When C replacing N in orthorhombic AlBNP in Pmc2₁ (1/8 substitution) is calculated with r²SCAN+D3(BJ), the calculated widest gap near the Fermi level is 0.460 eV and the calculated gap between filled and empty levels is 0.000 eV.
We ran v2-sregTM on Lu replacing Nb in C15 NbCo₂ in Fd-3m (1/8 substitution) and found that its spin polarisation near the Fermi level is -6.88 % and its largest spin moment on one atom is 1.287 μB.
We ran GAM on orthorhombic In₂TeMoO₈ in Cmmm (remark: doubtful: it includes the strain energy of another functional's geometry) and found that its formation energy is -1.3 eV per atom.
When tetragonal ordered Ba₀.₂₅Sr₀.₅Ca₀.₂₅O in P4/mmm is calculated with GGA-PBEsol, the elastic Debye temperature is 420.3 K.
We ran GW (G0W0@r²SCAN) on a neutral Ga-site vacancy (site 2 of 2) in orthorhombic ordered In₀.₂Ga₀.₈N in Imm2 (calculated in a cell of 30 atoms) (remark: doubtful) and found that its calculated widest gap near the Fermi level is 0.747 eV. In experiments on In0.2Ga0.8N (alloy, P63mc), the band gap is 2.58 eV (film, 51 nm, band-edge photoluminescence peak).
When P replacing B in tetragonal Nb₃Ru₅B₂ in P4/mbm (1/8 substitution) is calculated with r²SCAN+D3(BJ) (remark: doubtful), the substitution energy is 0.6 eV.
We ran r²SCAN on Ta replacing Hf in tetragonal Sc₅HfCu₄ in P4/mmm (1/4 substitution) and found that its substitution energy is 0.3 eV.
We ran LDA on N replacing O (4-fold site) in trigonal NaBa₂Ta₃O₉ in P-3m1 (1/18 substitution) (remark: doubtful: it includes the strain energy of another functional's geometry) and found that its substitution energy is 2.4 eV.
We ran HSE12 on a neutral S-on-Se antisite defect in a sheet of Sn₃S₄Se₂ (calculated in a cell of 36 atoms) (remark: doubtful) and found that its ionization potential is 7.1 eV.
When the (11-20) surface plane of rhombohedral Ti₂InN in R3m (d_slab = 9.1 Å) is calculated with GGA-PBEsol, the surface energy is 2.0 J/m².
When Gd substituting for Ti (6-fold site) in Ti3C2Si in P63/mmc (1 in 24) is calculated with GGA-PBEsol, the lattice constant a is 3.069 Å, the lattice constant c is 17.69 Å, the mean distance from the doped site to its 6 nearest neighbours is 2.312 Å and the change in volume per atom is 2.375 %.
When the (10-10) surface of alpha-UO3 in P-3m1 (9.8 Å film) is calculated with r²SCAN, the surface energy is 0.7 J/m².
We ran LDA on 1T-PtSe₂ and found that its volume is 19 Å³ per atom. In the lab, it shows a volume of 20.18 Å³/atom (diffraction).
When a (001) film of CuBiO₃ (ca. 13 Å thick, in the ordered crystal's own setting, outermost Bi sites occupied by P) is calculated with HSE, the calculated band gap is 1.0 eV.
We ran HSE on monoclinic Sc₆As₂PSb₃ in C2/m and found that its volume is 22 Å³ per atom.
When Co replacing Ni in tetragonal Y₂IrNi in P4/mmm (1/8 substitution) is calculated with r²SCAN, the density of states within about 0.4 eV of the Fermi level is 0.530 states/eV per atom.
We ran r²SCAN on CuGePS in R3m and found that its volume is 19 Å³ per atom.
We ran AM05 on Ni substituting for Pd in Pd2Cu3 in C2/m (1 in 12) (remark: doubtful: it includes the strain energy of another functional's geometry) and found that its substitution energy is 0.5 eV.
We ran B1WC on a neutral Po-site vacancy in tetragonal Fr₂PoCl₄Br₂ in I4/mmm (calculated in a cell of 36 atoms) (remark: doubtful: the cell's symmetry or starting geometry may have kept it from a lower structure) and found that its calculated widest gap near the Fermi level is 1.589 eV, its net spin moment of the cell is 2 μB and its largest spin moment on one atom is 0.309 μB.
We ran HSE on the (110) surface of Hf2PdAu3 in P4mm (4.9 Å film) (remark: doubtful: it includes the strain energy of another functional's geometry) and found that its surface energy is 1.4 J/m².
We ran PET-OMat-S (machine-learned potential) on orthorhombic Cd₂HgS₃ in Cmc2₁ and found that its shear modulus (Hill average) is 16.69 GPa, its Young's modulus (Hill average) is 45.24 GPa, its Poisson's ratio (Hill average) is 0.355, its longitudinal speed of sound in a polycrystal is 3.687 km/s, its transverse speed of sound in a polycrystal is 1.749 km/s and its elastic Debye temperature is 196.6 K.
We ran GGA-PBEsol on a neutral H interstitial in Ta4Al5 in I4/mmm (27-atom cell) and found that its density of states within about 0.4 eV of the Fermi level is 0.427 states/eV per atom.
We ran r²SCAN on AgInSn in R3m and found that its volume is 24 Å³ per atom.
We ran HSE on monoclinic HfTe₄ in C2/c and found that its density of states within about 0.4 eV of the Fermi level is 0.141 states/eV per atom.
When Si replacing C (site 3 of 3) in orthorhombic Y₄C₅ in Pbam (1/20 substitution) is calculated with r²SCAN, the substitution energy is 1.8 eV.
When the (11-20) surface plane of trigonal AgZnGa in P3m1 (d_slab = 5.8 Å) is calculated with r²SCAN+D3(BJ)-ATM, the work function is 4.1 eV.
When a sheet of monoclinic Mo₃S₅Te in Cm (1 monolayer) is calculated with r²SCAN+D3(BJ) (remark: doubtful), the ionization potential is 5.4 eV.
We ran HISS+SOC on the (001) surface plane of orthorhombic CoGeTe in Pbca (d_slab = 16.5 Å) and found that its ionization potential is 5.4 eV.
We ran HSE on the (100) surface of MgTl2SiTe4 in I-42m (16.7 Å film) and found that its surface energy is 0.1 J/m².
We ran HSE on orthorhombic AuCuZn₂ in Pmmn and found that its density of states within about 0.2 eV of the Fermi level is 0.225 states/eV per atom.
When Cu replacing In in Bi2Te3-type In₂Te₃ in R-3m (1/14 substitution) is calculated with HSE06+D3(BJ), the substitution energy is 1.5 eV.
When Sc replacing Nb (4-fold site) in tetragonal Nb₄N₃ (1/20 substitution) is calculated with HSE, the substitution energy is -0.5 eV.